First-principles data

optB88-vdW gives MnNiTe<sub>2</sub> (R-3m) (remark: doubtful) a net magnetic moment of 0.80 μB/atom.
DFT (r2SCAN) gives Na<sub>2</sub>CoRuO<sub>4</sub> (C2/m) a net magnetic moment of 0.62 μB/atom.
DFT (LDA) predicts that Co<sub>2</sub>PtNi (Pmmm) has a net magnetic moment of 1.17 μB/atom.
DFT (LDA) predicts that L12 CoNi<sub>3</sub> (Pm-3m) has a net magnetic moment of 0.92 μB/atom. When Co0.25Ni0.75 (alloy, Fm-3m) is measured, the saturation moment per atom is 0.89 μB.
DFT (r2SCAN) predicts that VMnB2 (Amm2) has a net magnetic moment of 0.50 μB/atom.
DFT (LDA) gives Fe<sub>3</sub>Co<sub>2</sub>Pd<sub>5</sub> (C2/m) (-0.8% isotropic strain within the (100) plane) a net magnetic moment of 1.43 μB/atom.
PBE+U gives CuCo<sub>5</sub>O<sub>8</sub> (R-3m) a net magnetic moment of 0.00 μB/atom.
DFT (PBE) gives LiCrPBr (P3m1) a net magnetic moment of 0.75 μB/atom.
AM05 gives L12 Ni<sub>3</sub>Fe (under biaxial strain of +2.4% in the (001) plane, other dimensions fixed) a net magnetic moment of 1.20 μB/atom. In the lab, unstrained Ni3Fe (Pm-3m) shows a saturation moment per atom of 1.183 μB (magnetic induction).
DFT (LDA) gives LiFeF<sub>3</sub> (Cmc2<sub>1</sub>) (under biaxial strain of +2.4% in the (001) plane, other dimensions fixed) a net magnetic moment of 0.00 μB/atom.
DFT (PBEsol) gives cubic GdNiSb a net magnetic moment of 2.33 μB/atom.
WC predicts that Bi<sub>2</sub>AlFeO<sub>6</sub> (R3) (+3% strain along the [0001] axis, no transverse cell relaxation) (remark: not the ground state) has a net magnetic moment of 0.50 μB/atom.
revPBE predicts that MnCo<sub>2</sub>NiAl<sub>4</sub> (Pmmm) (Pmmm ordered phase) has a net magnetic moment of 0.11 μB/atom.
DFT (r2SCAN) predicts that NaTlCrO₃ (Pna2₁) has a net magnetic moment of 0.33 μB/atom.
DFT (r2SCAN) gives TiVP<sub>2</sub> (Imm2) (+2.4% isotropic strain within the (010) plane) a net magnetic moment of 0.21 μB/atom.
DFT (PBE) predicts that Cr<sub>4</sub>Ti<sub>2</sub>Si<sub>5</sub> (Ibam) has a net magnetic moment of 0.00 μB/atom.
DFT (PBEsol) gives WMoCo6 (P-6m2) (at 10 GPa) a net magnetic moment of 0.15 μB/atom.
PBE+U gives TaVSe<sub>5</sub> (C2/m) a net magnetic moment of 0.23 μB/atom.
DFT (PBEsol) gives FePO<sub>4</sub> (Cmcm) (+2% isotropic strain within the (001) plane) a net magnetic moment of 0.80 μB/atom.
PBE+U gives Na<sub>2</sub>CrMnO<sub>4</sub> (C2/c) a net magnetic moment of 0.00 μB/atom.
rVV10 gives rhombohedral CrCl3 (R-3) a net magnetic moment of 0.00 μB/atom. In the lab, CrCl3 (R-3) shows a saturation moment per atom of 0.72 μB (in a saturating field, magnetometry).
LAK gives Ni3Al (P-6m2) a net magnetic moment of 0.43 μB/atom. Experiment gives Ni3Al (Pm-3m) a saturation moment per atom of 0.0563 μB (magnetization measurement).
DFT (PBE) predicts that ilmenite (TiFeO<sub>3</sub>) (+2.4% isotropic strain within the (0001) plane) has a net magnetic moment of 0.80 μB/atom.
DFT (PBEsol) predicts that CoNiAl (P3m1) (-0.75% biaxial strain in the (10-10) plane) has a net magnetic moment of 0.36 μB/atom.
DFT (PBEsol) predicts that clinopyroxene CaFeSi<sub>2</sub>O<sub>6</sub> has a net magnetic moment of 0.40 μB/atom.
DFT (r2SCAN) predicts that NaYMn2O6 (Pmn21) has a net magnetic moment of 0.60 μB/atom.
PBE+U predicts that Li3Mn2NiO6 (C2/m) has a net magnetic moment of 0.00 μB/atom.
PBE+U predicts that SrFe<sub>2</sub>Al<sub>2</sub>O<sub>6</sub> (I4cm) has a net magnetic moment of 0.00 μB/atom.
r2SCAN+rVV10 gives high-temperature hexagonal CsCuCl<sub>3</sub> (P6<sub>3</sub>/mmc) a net magnetic moment of 0.20 μB/atom.
DFT (r2SCAN) gives Na3CuVO4 (Cmcm) a net magnetic moment of 0.00 μB/atom.
HSEsol predicts that a two-dimensional crystal of CoBiSbTe<sub>4</sub> has a net magnetic moment of 0.14 μB/atom.
DFT (r2SCAN) predicts that BaMn<sub>3</sub>Cr<sub>4</sub>O<sub>12</sub> (Im-3) has a net magnetic moment of 1.15 μB/atom.